Computed values

NiV<sub>2</sub> (#225) was studied in GGA-PBEsol, where its mass density equals 6.367 g cm⁻³, its mean nearest-neighbor separation equals 2.387 Å, its lattice parameter a equals 5.512 Å and its mean distance between the vanadium site and the 4 closest atoms equals 2.387 Å. Within LDA, B1 CV is found to have a K<sub>0</sub> of 346 GPa. Within LDA, NNaO<sub>2</sub> (#44) is found to have an electron effective mass m* of 2.40 m_0. HfRhSi (#189) was studied in r²SCAN, where its ΔH<sub>f</sub> equals -1.1 eV per atom. Within MS2, HfN<sub>6</sub>Ti<sub>5</sub> (#10) (-3.6% biaxial strain in the (001) plane) is found to have a computed bandgap of 0.0 eV. CdCoO<sub>2</sub> (#26) (spins alternating (001) planes) was studied in GGA-PBEsol, where its volume equals 14 Å³ per atom. CuW3 (Fm-3m) was studied in PW91, where its volume equals 15 Å³ per atom. lonsdaleite Si was studied in GGA-PBEsol, where its mass density equals 2.325 g cm⁻³, its mean nearest-neighbor separation equals 2.349 Å, its lattice parameter a equals 3.827 Å, its c lattice constant equals 6.326 Å and its mean distance between the silicon site and the 4 closest atoms equals 2.353 Å. In the lab, it shows a = 3.8, c = 6.28 Å (δ, hP4, metastable, decompressed from β-Si). In the lab, Si (diamond cubic, Fd-3m) shows a density of 2329 kg/m³ (298 K). Within r²SCAN, AlLaO<sub>6</sub>Ti<sub>2</sub> (#31) is found to have a ΔH<sub>f</sub> of -3.2 eV per atom. Within GGA-PBEsol, CN<sub>4</sub>Ta<sub>2</sub>V<sub>3</sub> (#38) is found to have a ΔH<sub>f</sub> of -1.1 eV per atom. Within GGA-PBE, AlInN<sub>3</sub>Sc (#12) (C2 order with 57% unlike pairs) (remark: doubtful: it includes the strain energy of another functional's geometry) is found to have a ΔH<sub>f</sub> of -0.8 eV per atom. Within GGA-PBEsol, PtSn<sub>4</sub> (#125) (on the lattice of PtPb4) is found to have a mean nearest-neighbor separation of 2.871 Å and a mean distance between the tin site and the 13 closest atoms of 3.433 Å. C<sub>3</sub>Si<sub>2</sub>Ti (#36) was studied in GGA-PBEsol, where its volume equals 11 Å³ per atom. Within GFN1-xTB (tight binding), Al<sub>3</sub>AsP<sub>2</sub> (#156) is found to have a c<sub>44</sub> of 29.72 GPa. Within GGA-PBEsol, a 2D form of OPb (+3% uniaxial strain in its plane, at right angles to a shortest lattice vector) is found to have a computed bandgap of 2.7 eV. BaCaMg4As4 (P2/m) (-0.8% biaxial strain in the (001) plane) was studied in HSE06@PBE, where its computed lowest direct bandgap equals 1.831 eV. BaHfO2S (P4/mmm) was studied in AM05 (remark: doubtful), where its directional harmonic mean hole mass ⟨1/m<sub>h</sub>*⟩⁻¹ equals 1.579 m_0. Within revPBE+D3(BJ), cinnabar (HgS) (-3% biaxial strain in the (0001) plane) (remark: without LO-TO splitting) is found to have a highest Γ-point phonon frequency of 309 cm-1. Experimentally, unstrained HgS (P3121) has a highest zone-centre phonon of 342 cm⁻¹ (Raman and infrared spectroscopy). cubic CdS (#216) (-0.5% biaxial strain in the (110) plane) was studied in GGA-PBEsol (remark: doubtful), where its ε(0) equals 10. In experiments on unstrained CdS (P63mc), the static permittivity is 9.4 (low frequency). Gd<sub>3</sub>Na<sub>3</sub>Sb<sub>4</sub>Zn (#36) was studied in PBE+U, where its volume equals 29 Å³ per atom. Within GGA-PBEsol, AlCo<sub>2</sub>Ir (#71) (-0.5% uniaxial strain along [100]) is found to have a volume of 12 Å³ per atom. HfO<sub>6</sub>Sr<sub>2</sub>Zr (#14) (+1.6% biaxial strain in the (001) plane) was studied in TASK, where its computed lowest direct bandgap equals 4.990 eV. AlB<sub>2</sub>InN<sub>4</sub> (#156) was studied in LDA, where its volume equals 9 Å³ per atom. HfS<sub>4</sub>Sn (#164) (+1.2% biaxial strain in the (0001) plane) was studied in PET-OMat-S+D3(BJ) (machine-learned potential), where its energy difference ΔE with respect to the unstrained lattice equals 3.370 meV atom⁻¹ and its average in-plane stress (tensile positive) equals 1.956 GPa.